First-principles data

TiPdAu (I4mm), -0.5% biaxial strain parallel to (110) by HSEsol => cell volume per atom 15.3 Å³/atom
Ga$_{2}$AlIn$_{2}$As$_{5}$ (R3m) by HSE06 => cell volume per atom 25.1 Å³/atom
Ag2CdSiSTe3 (Cm) by PBEsol => cell volume per atom 27.9 Å³/atom
KNaSnPbBr6 (R3) by PET-OMat-S (machine-learned potential) => cell volume per atom 36.9 Å³/atom
HfTiSe$_{2}$Te$_{2}$ (P3m1) by vdW-DF3-opt2 => cell volume per atom 26.0 Å³/atom
HgCdSe$_{2}$ (Pmc2$_{1}$) by AM05 => cell volume per atom 29.2 Å³/atom
La$_{2}$Ga$_{2}$TeSe$_{3}$ (Pm) by TPSSh => cell volume per atom 25.7 Å³/atom
RbBa$_{2}$TaO$_{5}$ (Immm) by HSE06 => cell volume per atom 17.8 Å³/atom
CaPdNiP$_{2}$ (F222) by HISS => cell volume per atom 15.2 Å³/atom
Ag$_{2}$InGaSe$_{4}$ (I$\bar{4}$2m) by HSE06 => cell volume per atom 26.6 Å³/atom
SbTe$_{5}$ (P2/m), +1% biaxial strain parallel to (001) by r²SCAN => cell volume per atom 33.6 Å³/atom
In2Al2PAs3 (P-4m2), +2% biaxial strain in the (110) plane by PBEsol+D4 => cell volume per atom 24.7 Å³/atom
ScGaN$_{2}$ (R$\bar{3}$m), uniaxial strain ∥ [11$\bar{2}$0]: +2.4% by r²SCAN => cell volume per atom 10.6 Å³/atom
SiC (I2$_{1}$2$_{1}$2$_{1}$), -1% biaxial strain parallel to (001) by r²SCAN => cell volume per atom 10.8 Å³/atom; vs experiment: unstrained SiC (R3m): volume = 10.33 Å³/atom (diffraction)
MgZr$_{2}$O$_{5}$ (Cmcm) by HSE06 => cell volume per atom 13.4 Å³/atom
TlAlCl$_{2}$F$_{4}$ (C2/m) by PBEsol => cell volume per atom 16.2 Å³/atom